First-principles data

When a (001)-oriented BaN$_{2}$Si surface (space group Cmce) (d$_{slab}$ = 7.7 Å) is calculated with HSE06@PBE, the calculated smallest direct gap is 2.813 eV. Experimentally, bulk BaN2Si (Cmce) has a band gap of 4.1 eV (powder, diffuse reflectance).
We ran DFT (LDA) on a (100)-oriented NbW surface (space group Cmmm) (d$_{slab}$ = 11.2 Å) and found that its calculated band gap is 0.0 eV.
We ran PET-OMAD-S+D3(BJ) (machine-learned potential) on a sheet of BiSbSeTe$_{2}$ (space group C2/m) (1 ML) and found that its cleavage energy is 0.7 J/m².
When a sheet of Cl$_{2}$Zr is calculated with HSE06@PBE, the calculated band gap is 1.5 eV.
When a neutral In-on-Ga antisite (site 2 of 2) in InGa2P3 (space group P63mc) (36-atom cell) is calculated with HSE06@PBE, the calculated widest gap near the Fermi level is 1.676 eV and the calculated gap between filled and empty levels is 1.676 eV.
When Al$_{2}$GaN$_{3}$ (space group Cm) is calculated with DFT (PBE), the lattice constant a is 11.57 Å, the lattice constant b is 3.157 Å and the lattice constant c is 7.475 Å.
We ran DFT (PBE) on a neutral Cu vacancy defect ($\mathrm{Vac_{Cu}}$) (13-fold site) in CuMg (space group P4mm) (supercell size: 24 atoms) and found that its density of states within about 0.4 eV of the Fermi level is 0.314 states/eV per atom.
When Bi$_{2}$Se$_{3}$ (space group C2/m) is calculated with PBEsol+D3 (remark: doubtful: the gap is so narrow that the bands may be crossed or inverted), the calculated band gap is 0.1 eV. In the lab, Bi2Se3 (tetradymite, R-3m) shows a band gap of 0.27 eV (298 K).
We ran rSCAN on the (111) face of diamond (C) (H-capped slab of thickness 16.4 Å) and found that its electron affinity is 0.6 eV.
We ran HSE06@PBE on a (10$\bar{1}$1)-oriented epsilon-In$_{2}$S$_{3}$ surface (d$_{slab}$ = 5.5 Å) and found that its calculated band gap is 2.4 eV. Measurements on bulk In2S3 (I41/amd) find a band gap of 2.1 eV.
We ran RPBE on CoFe$_{2}$Mn$_{2}$NiPt$_{2}$ (space group C2/m) and found that its calculated band gap is 0.0 eV.
When F at the O position ($\mathrm{F_{O}}$) in tetragonal HfO$_{2}$ (25% F doping) is calculated with DFT (PBEsol) (remark: doubtful), the calculated widest gap near the Fermi level is 3.520 eV. When undoped HfO2 (monoclinic, P21/c) is measured, the band gap is 5.7 eV.
When GaInSSe (space group P3m1) is calculated with HSE06@PBE, the calculated band gap is 1.3 eV.
When Hf$_{2}$Se$_{6}$Zr (space group C2/m) is calculated with PET-OMAD-S (machine-learned potential) (remark: doubtful: it includes the strain energy of another functional's geometry), the formation energy is -1.3 eV per atom.
We ran WC on a (11$\bar{2}$0)-oriented Al$_{3}$AsNP surface (space group P3m1) (d$_{slab}$ = 7.3 Å) and found that its ionization potential is 5.3 eV.
When the (100) surface of Sc5InN6 (space group C2/m) (4.8 Å film) is calculated with DFT (PBE) (remark: doubtful), the mean distance to the nearest neighbour is 2.215 Å and the shortest distance between two atoms is 2.170 Å.